LDA predicts that MnPSe3 [R-3] (at 8 GPa) has a maximum atom-resolved spin moment of 3.713 Bohr magnetons. Measurements on MnPSe3 (R-3) find an ordered moment of 4.67 μB (for Mn, give or take 0.15, at 15 K, by neutron total scattering, on a powder).